Calculated properties

α-stannous selenide (Pnma); r2SCAN+D3; bulk modulus 27 GPa; vs lab value: bulk modulus = 31 GPa (isothermal)
alpha-nitrate of potash; DFT (PBE) (remark: of the electrons alone, at long wavelengths); n 1.43; linear birefringence 0.166; vs lab value: refractive index = 1.335 (at 589 nm, lower of two listed indices), size of the birefringence = 0.172 (niter, single crystal, at 589 nm)
LiMgVO₄ (Cmcm); r2SCAN0; ε(0) 8.7; vs lab value: static permittivity = 9.1 (microwave dielectric measurement)
CdMoTeO₆ (cadmium telluromolybdate) (P4̄2₁m), on the r2SCAN+rVV10 structure; QSGW; calculated lowest direct bandgap 5.85 eV; vs lab value: band gap = 3.59 eV (tetragonal)
rock-salt europium sulphide; DFT (PBEsol) (remark: without LO-TO splitting); top zone-centre optical mode 221 1/cm; vs lab value: zone-centre TO phonon = 186.5 cm⁻¹ (cubic, 2 K, IR measurement)
GdSi (Pnma); r2SCAN+D4; atomic volume 22.1 Å³ per atom; vs lab value: volume = 22.12 Å³/atom (diffraction)
xenotime yttrium(III) phosphate (I4₁/amd); DFT (PBEsol) (remark: the highest of several in any direction); LO phonon frequency at Γ 1159 1/cm
hexagonal lanthanum oxysulphide; rVV10; atomic volume 20.2 Å³ per atom; vs lab value: volume = 19.70 Å³/atom (diffraction)